Computed values

[HSE06@PBE] indium gallium sulfide (InGaS2) (space group R3m, No. 160), two-dimensional structure, 2-layer-thick film (remark: doubtful): VBM depth below vacuum = 6.19 eV
[HSE06@PBE] InGa2Al2As5 (space group Cm), (010) surface, 6.2 Å film: VBM depth below vacuum = 5.53 eV
[SCAN] WMoS4, sheet, under +2% of biaxial strain in its plane: VBM depth below vacuum = 5.93 eV
[LDA] Cd2Zn3S3Se2 (space group R3m), (11-20) surface, 8.0 Å film: VBM depth below vacuum = 6.08 eV
[r2SCAN] indium aluminum antimonide (In2AlSb3) (space group I-4m2, No. 119), (100)-oriented surface, 9.2 Å thick layer: VBM depth below vacuum = 4.86 eV
[PBE] vacancy-ordered double perovskite Cs2TeI6, (111)-oriented surface, 20.1 Å thick layer: VBM depth below vacuum = 5.75 eV
[vdW-DF-cx] MoSSe (space group P-3m1, No. 164), two-dimensional structure, 1 layer thick (remark: doubtful): VBM depth below vacuum = 5.98 eV
[r2SCAN+D3(BJ)] Sb2Se2Te (space group R3m, No. 160), two-dimensional structure, 1 layer thick (remark: doubtful): VBM depth below vacuum = 5.04 eV
[WC] InBP2 (space group P3m1, No. 156), (11-20)-oriented surface, 3.7 Å thick layer: VBM depth below vacuum = 5.33 eV
[r2SCAN] InGaAs2 (space group P3m1), (11-20) surface, 6.2 Å film: VBM depth below vacuum = 5.46 eV
[revTPSS] scandium gallium nitride (Sc2GaN3) (space group P-3m1, No. 164), (10-10)-oriented surface, 10.9 Å thick layer: VBM depth below vacuum = 4.27 eV
[rev-vdW-DF2] α-GeSe, two-dimensional structure, 2-layer-thick film: VBM depth below vacuum = 4.73 eV [lab value: GeSe (orthorhombic (GeS-type, Pnma)): ionisation energy 5.47 eV (photoemission)]
[HSE06@PBE] Al2GaPAs2 (space group Imm2, No. 44), (100)-oriented surface, 4.0 Å thick layer: VBM depth below vacuum = 5.97 eV
[PBE] wurtzite ZnO (space group P63mc), (10-10) surface, 5.6 Å film: VBM depth below vacuum = 5.80 eV [lab value: ionisation energy 8 eV ((10-10) face)]
[PBE] CdHgSSe (space group R3m), (11-20) surface, 4.3 Å film: VBM depth below vacuum = 5.67 eV
[LDA] platinum sulfide (PtS2) (space group P-3m1, No. 164), two-dimensional structure, 1 layer thick: VBM depth below vacuum = 6.56 eV
[PBEsol] Al4P3As (space group Cm), (010) surface, 7.8 Å film: VBM depth below vacuum = 5.68 eV
[PBEsol] TiO2 (space group Pnma), (001) surface, 18.0 Å film: VBM depth below vacuum = 6.64 eV [lab value: TiO2 (P42/mnm): ionisation energy 7.36 eV (single crystal, (001) face, photoelectron spectroscopy)]
[HSE06@PBE] thortveitite-type In2Ge2O7 (space group C2/m), (110) surface, 10.6 Å film: VBM depth below vacuum = 8.80 eV
[optB86b-vdW] cadmium tin telluride (CdSnTe2) (space group R-3m, No. 166), (11-20)-oriented surface, 8.9 Å thick layer: VBM depth below vacuum = 4.76 eV
[PBE] AgInTe2 chalcopyrite, (110)-oriented surface, 4.5 Å thick layer: VBM depth below vacuum = 5.38 eV
[PBE+D3(BJ)] indium selenide (InSe) (space group R3m, No. 160), two-dimensional structure, 1 layer thick: VBM depth below vacuum = 6.00 eV
[HSE06@PBE] wurtzite AlP (space group P6_3mc, No. 186), (11-20)-oriented surface, 7.7 Å thick layer: VBM depth below vacuum = 6.34 eV
[r2SCAN+rVV10] Ge2SeTe (space group P2_1/m, No. 11), two-dimensional structure, 2-layer-thick film: VBM depth below vacuum = 4.43 eV
[PBE] baddeleyite-type NbNO, (001)-oriented surface, 10.3 Å thick layer: VBM depth below vacuum = 6.82 eV
[revPBE] tin platinum sulfide (SnPtS4), two-dimensional structure: VBM depth below vacuum = 5.97 eV
[PBE] zinc-blende CdSe (space group F-43m), (110) surface, 8.6 Å film: VBM depth below vacuum = 5.63 eV [lab value: CdSe (phase not stated): ionisation energy 6.62 eV (single crystal, (110) face, 1x1 surface)]
[AM05] Ca2SbBr (space group P-6m2), (11-20) surface, 10.6 Å film: VBM depth below vacuum = 4.04 eV
[PBE+U] cadmium zinc oxide (CdZnO2) (space group Pmn2_1, No. 31), (100)-oriented surface, 10.2 Å thick layer: VBM depth below vacuum = 5.98 eV
[BLYP] scandium aluminum nitride (ScAlN2) (space group C2/m, No. 12), (010)-oriented surface, 4.5 Å thick layer: VBM depth below vacuum = 3.27 eV
[PBEsol] Sb3Ga3Se6TeS2, two-dimensional structure (remark: doubtful): VBM depth below vacuum = 4.94 eV
[PBE] indium gallium arsenide (In2Ga3As5) (space group R3m, No. 160), (11-20)-oriented surface, 6.2 Å thick layer: VBM depth below vacuum = 4.83 eV